First-principles data

CdZnS2 [P3m1], -1% uniaxial strain along [0001] by DFT (PBEsol) -> lattice parameter a 3.950 Å, c-axis length 6.466 Å, D$_{calc}$ 4.597 g/cm3, average nearest-neighbor distance 2.369 Å, minimum first-shell distance around Cd 2.481 Å, maximum distance from Cd to its first-shell neighbors 2.506 Å
Ru, at 6 gigapascals by DFT (PBEsol) -> lattice parameter a 2.672 Å, c-axis length 4.231 Å, D$_{calc}$ 12.83 g/cm3, average nearest-neighbor distance 2.618 Å [lab value: Ru (P63/mmc) at ambient pressure: a = 2.704, c = 4.281 Å (293 K); Ru (hcp, P63/mmc) at ambient pressure: density = 12.41 g/cm³ (298 K, uncertain)]
HfGe$_{2}$NbO$_{8}$ [C222, orthorhombic], +2.4% uniaxial strain parallel to [010] by DFT (PBE) -> lattice parameter a 5.469 Å, cell length b 10.45 Å, c-axis length 5.468 Å, D$_{calc}$ 5.791 g/cm3, average nearest-neighbor distance 1.980 Å, minimum first-shell distance around O 1.956 Å
Ni$_{3}$Sn$_{4}$ [C2/m, monoclinic], -0.5% uniaxial strain parallel to [001] by DFT (PBEsol) -> lattice parameter a 12.13 Å, cell length b 4.042 Å, c-axis length 5.162 Å, D$_{calc}$ 8.853 g/cm3, average nearest-neighbor distance 2.568 Å, minimum first-shell distance around Ni 2.516 Å [lab value: Ni3Sn4 (C2/m): a = 12.214, b = 4.06, c = 5.219 Å (diffraction, on the paper's own axes); unstrained Ni3Sn4 (C2/m): density = 8.65 g/cm³ (298 K)]
SnC [P63mc], -1.5% uniaxial strain along [1-100] by DFT (PBEsol) -> lattice parameter a 3.516 Å, c-axis length 11.63 Å, D$_{calc}$ 6.903 g/cm3, average nearest-neighbor distance 2.162 Å, minimum first-shell distance around Sn 2.161 Å, maximum distance from Sn to its first-shell neighbors 2.179 Å
Au$_{2}$Cu$_{2}$In$_{3}$Sn [Pmm2, orthorhombic], under biaxial strain of -0.5% in the (001) plane by DFT (PBE) -> lattice parameter a 3.698 Å, cell length b 4.193 Å, c-axis length 10.42 Å, D$_{calc}$ 10.12 g/cm3, average nearest-neighbor distance 2.747 Å, minimum first-shell distance around Cu 2.570 Å
Zn$_{2}$SSe [P$\bar{4}$m2, tetragonal], under biaxial strain of -0.75% in the (110) plane by DFT (PBE) -> lattice parameter a 3.956 Å, c-axis length 5.546 Å, D$_{calc}$ 4.626 g/cm3, average nearest-neighbor distance 2.395 Å, minimum first-shell distance around Se 2.459 Å, maximum distance from Se to its first-shell neighbors 2.459 Å
Si$_{4}$C$_{3}$Ge [Amm2, orthorhombic], +1% uniaxial strain parallel to [001] by DFT (r2SCAN) -> lattice parameter a 3.200 Å, cell length b 6.645 Å, c-axis length 9.534 Å, D$_{calc}$ 3.620 g/cm3, average nearest-neighbor distance 1.960 Å, minimum first-shell distance around Ge 2.219 Å